In the lab, Sr2Bi (I4/mmm) shows a volume of 36.98 Å³/atom (diffraction). rSCAN predicts that Sr2Bi (I4/mmm) has a cell volume per atom of 39.8 Å^3/atom.
CHGNet 0.3.0 (machine-learned potential) predicts that InGaCdO4 (R3m) has a cell volume per atom of 13.4 Å^3/atom.
As measured, Cu (Fm-3m) has a volume of 11.81 Å³/atom (diffraction). r2SCAN gives hcp Cu a cell volume per atom of 11.5 Å^3/atom.
MACE-MPA-0 (machine-learned potential) gives ScTaO₄ (No. 36) a cell volume per atom of 13.0 Å^3/atom.
PET-OMAD-S (machine-learned potential) gives HgZnSiTe₄ (No. 82) a cell volume per atom of 31.3 Å^3/atom.
Experiment gives PdTe2 (P-3m1) at ambient pressure a volume of 23.90 Å³/atom (113 K, diffraction). SCAN gives 1T-PdTe₂ (at 6 GPa) a cell volume per atom of 22.3 Å^3/atom.
PET-MAD-S 1.6+D3(BJ) (machine-learned potential) gives BaCaTi₂O₆ (No. 123) (ε_biax = +1.5% in the (001) plane) a cell volume per atom of 12.2 Å^3/atom.
As measured, NbCo2 (Fd-3m) at ambient pressure has a volume of 12.95 Å³/atom (diffraction). PET-OMat-S (machine-learned potential) gives C36 NbCo2 (P63/mmc) (at 5 GPa) a cell volume per atom of 12.4 Å^3/atom.
PBEsol gives MgSnN2 (P3m1) a cell volume per atom of 14.1 Å^3/atom.
In experiments on unstrained Ga2O3 (C2/m), the volume is 10.44 Å³/atom (273 K, diffraction). GFN1-xTB (tight binding) predicts that monoclinic Ga₂O₃ (ε_biax = +0.75% in the (010) plane) has a cell volume per atom of 11.3 Å^3/atom.
PET-OMAD-S (machine-learned potential) predicts that MoAs (I41md) (-0.5% biaxial strain in the (001) plane) has a cell volume per atom of 15.8 Å^3/atom.
PET-MAD-S 1.6 (machine-learned potential) predicts that GeZnSSe (No. 25) has a cell volume per atom of 21.0 Å^3/atom.